Computed values

1. Mg3P2 (P-3m1), (11-20) surface, 6.2 Å film: HSEsol computed E_gap 1.29 eV [measured: bulk Mg3P2 (Ia-3): band gap 1.6 eV (approximate value)]
2. tetragonal hafnium(IV) oxide: r2SCAN0 computed E_gap 7.46 eV [measured: HfO2 (phase not stated): band gap 5.68 eV (approximate value)]
3. Sr2MgB2O6 (C2/m), (100) surface, 3.9 Å film: PBE0@PBE computed E_gap 4.89 eV [measured: bulk Sr2MgB2O6 (C2/m): optical gap 7.21 eV (single crystal, UV cut-off edge in transmission)]
4. wurtzite indium monophosphide (No. 186), (10-10)-oriented surface, 14.4 Å film: DFT-PBE computed E_gap 0.97 eV [measured: InP (P63mc): band gap 1.42 eV (nanostructure, 300 K, photoluminescence)]
5. GaAlNAs (P3m1): RPBE computed E_gap 0.00 eV
6. hexagonal ScHfSi (No. 194), (10-10)-oriented surface, 12.1 Å film: DFT-PBEsol computed E_gap 0.00 eV
7. Bi2Te2Se (R-3m), sheet, 1 layer: r2SCAN+D3(BJ) computed E_gap 1.20 eV [measured: bulk Bi2Te2Se (R-3m): band gap 0.3 eV]
8. cinnabar mercury(II) telluride: HSE06@PBE computed E_gap 1.09 eV [measured: HgTe (F-43m): band gap 0 eV (a semimetal, at an unstated temperature)]
9. 2H-stannic sulfide, nanosheet, 1 layer: PBE+D3 computed E_gap 1.56 eV [measured: SnS2 (P-3m1): band gap 2.27 eV (monolayer)]
10. TiSe (Pnma), (001) surface, 6.3 Å film: DFT-r2SCAN computed E_gap 0.00 eV
11. Hf2ZrS6 (C2/m), sheet, 2 layers: PBE0@PBE computed E_gap 2.63 eV
12. rhombohedral NaNCO (No. 160), (11-20)-oriented surface, 5.2 Å film: DFT-PBE computed E_gap 4.46 eV
13. trigonal NbNBr (No. 156): DFT (LDA) computed E_gap 0.00 eV
14. BiSb3Se2S4 (Pm): PBEsol0 computed E_gap 1.13 eV
15. griceite (lithium fluoride): GW (G0W0 from PBE) computed E_gap 13.23 eV [measured: band gap 13.7 eV (single crystal, direct)]
16. Hf3S5Se, nanosheet: DFT-HSE06 computed E_gap 1.87 eV
17. GeO2, (001) film, about 7 Å thick, with Sn for the outermost Ge: DFT-PBEsol computed E_gap 0.17 eV
18. Rh2Al9, slab cut parallel to the (001) plane, about 9 Å thick, with Pt for the outermost Al: revPBE computed E_gap 0.00 eV
19. InGa7Se5S3, sheet: DFT-PBE computed E_gap 1.77 eV
20. zinc-blende aluminum monophosphide, (110)-oriented surface, 7.8 Å film: DFT-PBE computed E_gap 1.43 eV [measured: bulk AlP (F-43m): band gap 2.43 eV]
21. AgAu3Hg4Te4I4 (Pm): r2SCAN0 computed E_gap 2.01 eV
22. monoclinic Na4TlF4Br (No. 12): HSE06@PBE computed E_gap 1.56 eV
23. monoclinic SnGeS2 (No. 8), (010)-oriented surface, 3.9 Å film: GLLB-SC computed E_gap 2.40 eV
24. Cu2As (P4/nmm), (100) surface, 9.4 Å film: r2SCAN+rVV10 computed E_gap 0.00 eV